crystal  space group  case  method  remark  result  experiment
NiB  P63/mmc  -  LDA  -  density of electronic states g(E) within roughly 0.2 eV on either side of the Fermi level 0.550 states/eV per atom; avg. Fermi velocity vF 3.910 10⁵ m/s  -
Bi3SbTe6  R3m  ε_biax = -2.4% in the (0001) plane  r²SCAN+D4  -  theoretical band-gap energy 0.35 eV  -
Mn4Co3O8  C2/m  -  PBE+U  -  maximum site-projected spin moment 4.570 Bohr magnetons  -
GaP  P63/mmc  -  r²SCAN+rVV10  -  average volume per atom 24.7 Å3/atom  GaP (F-43m): volume 20.24 Å³/atom (diffraction)
InBAl2P4  Pm  -  PET-OMat-S+D3(BJ) (machine-learned potential)  -  formation energy per atom -0.28 eV/atom  -
TiW  Cmmm  ε_biax = -3% in the (001) plane  r²SCAN+rVV10  -  density of electronic states g(E) within roughly 0.2 eV on either side of the Fermi level 1.319 states/eV per atom; avg. Fermi velocity vF 4.256 10⁵ m/s  -
2H-WSe2  -  uniaxial [0001] strain of -1.5%  PBE+D3(BJ)  -  a-axis length 3.284 Å; c lattice constant 12.60 Å; ρ_calc 9.648 g/cm3; mean NN distance 2.534 Å; shortest W nearest-neighbour distance 2.534 Å; longest center-to-vertex distance in the W coordination polyhedron 2.534 Å  unstrained WSe2 (2H hexagonal, P63/mmc): a = 3.282, c = 12.96 Å (quoted from earlier work); unstrained WSe2 (P63/mmc): density 9.2 g/cm³
fcc Ti  -  -  PET-OMat-S (machine-learned potential)  -  average volume per atom 17.2 Å3/atom  Ti (P63/mmc): volume 17.66 Å³/atom (diffraction)
Cs2HgBiF6  Fm-3m  pressurized to 2 GPa  GGA-PBEsol  -  electronic density of states at the Fermi level N(EF) 0.334 states/eV per atom  -
cubic ZnS  -  -  PBE+D3(BJ)  -  average volume per atom 19.8 Å3/atom  volume 19.09 Å³/atom (diffraction)
HfPtSe4  P2/m  ε_biax = -0.5% in the (100) plane  r²SCAN+D3(BJ)  -  a-axis length 6.094 Å; unit-cell edge length b 3.723 Å; c lattice constant 6.163 Å; ρ_calc 8.191 g/cm3; mean NN distance 2.563 Å; shortest Hf nearest-neighbour distance 2.652 Å  -
LaCrSb3  Pbcm  -  GGA-PBE  -  a-axis length 13.41 Å; unit-cell edge length b 6.268 Å; c lattice constant 6.157 Å  a = 13.284, b = 6.213, c = 6.116 Å (orthorhombic layered LaCrSb3 type, 300 K, earlier diffraction study, on the paper's own axes)
HfTi3Si4  Pm  -  GGA-PBEsol  -  formation energy per atom -0.85 eV/atom  -
1T-SnSe2  P-3m1  -  rev-vdW-DF2  without LO-TO splitting  top zone-centre optical mode 226 cm^-1  -
Fe2O3  R-3c  ε_biax = -4.5% in the (0001) plane  rigid-ion Morse (force field)  -  strain-induced change in total energy 52.55 meV/atom; average in-plane stress (tensile positive) -20.71 GPa  -
Sr3Au2  R-3  -  GGA-PBEsol  -  density of electronic states g(E) within roughly 0.4 eV on either side of the Fermi level 0.633 states/eV per atom  -